Simulation summary

At the HSE06 level, KPbTiTaO₆ [#160] shows a calculated bandgap energy of 3.79 eV. According to HSE06, B₂OS₂ [#160] has a calculated bandgap energy of 4.24 eV. At the r2SCAN level, ZnGa5Ge2N8 [P-42m] shows a calculated bandgap energy of 0.00 eV. At the r²SCANh level, LiZn2Ga5P8H4 [I-4m2] shows a calculated bandgap energy of 2.17 eV. At the HSE06 level, Ca₂PbO₄ [#55] shows a calculated bandgap energy of 2.77 eV. When Ca2PbO4 (Pbam) is measured, the band gap is 2.94 eV (orthorhombic, powder). At the r2SCAN level, Cs₂RbTa₃O₆(BO₃)₂ [#38] shows a calculated bandgap energy of 3.21 eV. At the HSE06 level, WAs₂Te₂ [#160] shows a calculated bandgap energy of 1.04 eV. According to HSE06, Zn₂Ga₂O₅ [#44] has a calculated bandgap energy of 2.79 eV. According to HSE06, YN [#194] has a calculated bandgap energy of 1.32 eV. In the lab, YN (Fm-3m) shows a band gap of 1.5 eV. According to HSE06, GeSbTe3 [P-31m] has a calculated bandgap energy of 0.72 eV. At the HSE06 level, Pb₃Hf₂O₉F₂ [#15] shows a calculated bandgap energy of 1.43 eV. At the HSE06 level, Re3CoOs [Amm2] shows a calculated bandgap energy of 0.00 eV.